tetragonal Hf-Ti-Fe-Al compound HfTiFe4Al2 (#129), (2,2) superlattice | TASK (remark: doubtful) | calculated Eg: 0.00 eV
tetragonal Nb-W-Al compound Nb2WAl (#123) | MS2 | mean density of states in a window of roughly ±0.4 eV centred on EF: 0.706 states/eV per atom
orthorhombic lanthanum yttrium iridium arsenide (LaYIr2As2) (#44), (1,1) superlattice | PET-MAD-S 1.6 (machine-learned potential) | Hill shear modulus: 28.03 GPa | modulus of elasticity (Hill average): 78.29 GPa | ω_max(Γ) of the simulation cell: 266.7 cm⁻¹ | Voigt-Reuss-Hill Poisson ratio ν_VRH: 0.397 | longitudinal wave speed cL in a polycrystal: 4.052 km s⁻¹ | transverse sound velocity vt of the polycrystalline aggregate: 1.678 km s⁻¹
tetragonal Ni-Cu compound NiCu3 (#139) | DFT (r2SCAN) | mean density of states in a window of roughly ±0.4 eV centred on EF: 0.452 states/eV per atom
tetragonal Sr-Li-In-Sn compound SrLiIn2Sn (#107) | DFT (r2SCAN) | mean density of states in a window of roughly ±0.4 eV centred on EF: 0.187 states/eV per atom
HfZrTiAlN (Amm2), 1 + 1 superlattice | r2SCAN+SOC (remark: doubtful: it includes the strain energy of another functional's geometry) | formation energy: -1.06 eV atom⁻¹
tetragonal scandium indium nitride (ScInN2) (#113), (2,2) superlattice | DFT (r2SCAN) | average volume per atom: 15.7 Å^3/atom
Mg3Cd3S2Te4 (Cm) | DFT (r2SCAN) | average volume per atom: 30.4 Å^3/atom
WBC (P2/c), 2 + 2 superlattice | HISS | average volume per atom: 8.8 Å^3/atom
hexagonal MgB2 | OFR2 | average volume per atom: 9.5 Å^3/atom; vs experiment: volume 9.68 Å³/atom (diffraction)
orthorhombic Nb2AgRuIr2Cu2 (#47), (2,2) superlattice | DFT-PBEsol | mean density of states in a window of roughly ±0.4 eV centred on EF: 0.658 states/eV per atom
cubic Mg-La-Ga compound MgLaGa4 (#216) | MACE-MPA-0 (machine-learned potential) | ω_max(Γ) of the simulation cell: 190.0 cm⁻¹
orthorhombic potassium silver bromide (KAgBr2) (#59), (2,2) superlattice | DFT-PBEsol | mean nearest-neighbour (NN) distance of silver for a coordination number of 6: 2.922 Å
CsCl-type RuSi | DFT (LDA) | formation energy: -0.67 eV atom⁻¹; vs experiment: RuSi (phase not stated): formation enthalpy -67 kJ/mol (298 K)
orthorhombic rubidium potassium silver phosphide (RbKAgP) (#40) | PBEsol+D3(BJ) (remark: doubtful) | mh* (harmonic average over directions): 2.061 m_0
tetragonal lanthanum iron ruthenium germanide (La2FeRuGe2) (#115), (1,1) superlattice | DFT-PBEsol | transverse sound velocity vt of the polycrystalline aggregate: 2.163 km s⁻¹ | Debye temperature from elastic constants: 262.1 K
tetragonal NiSiGe (#123), (2,2) superlattice | DFT-PBEsol | average volume per atom: 14.1 Å^3/atom
orthorhombic TbYCuInC (#47), (1,1) superlattice | DFT-PBEsol | crystal density: 7.641 g/cm3 | mean NN distance: 2.393 Å | unit-cell parameter a: 3.867 Å | cell length b: 4.941 Å | c lattice constant: 4.984 Å | mean nearest-neighbour (NN) distance of yttrium for a coordination number of 2: 2.492 Å
monoclinic Mo-Co-Ni compound MoCoNi3 (#8) | hybrid DFT (HSE06) (remark: doubtful: it includes the strain energy of another functional's geometry) | formation energy: 0.07 eV atom⁻¹
cubic yttrium zinc nitride (Y3ZnN) (#221) | DFT-PBEsol | mean density of states in a window of roughly ±0.4 eV centred on EF: 0.808 states/eV per atom | Hill shear modulus: 62.42 GPa | modulus of elasticity (Hill average): 151.7 GPa | C11: 184.3 GPa | C12: 41.02 GPa | C44: 56.93 GPa
orthorhombic vanadium tin antimonide (V2SnSb) (#51), (2,2) superlattice | SevenNet-l3i5 (machine-learned potential) | average volume per atom: 19.7 Å^3/atom
manganese gallium selenide (Mn2Ga2Se5), free-standing 2D crystal, parallel-stacked bilayer, Se on top of Ga | DFT (r2SCAN) | net spin moment: 1.11 μB per atom
orthorhombic Au-Cu-Ag-In compound Au8CuAgIn2 (#51), (2,2) superlattice | DFT-PBEsol | formation energy: -0.07 eV atom⁻¹
Cs2LuScTe4 (R-3m), 2 + 2 superlattice | hybrid DFT (HSE06) | formation energy: -1.49 eV atom⁻¹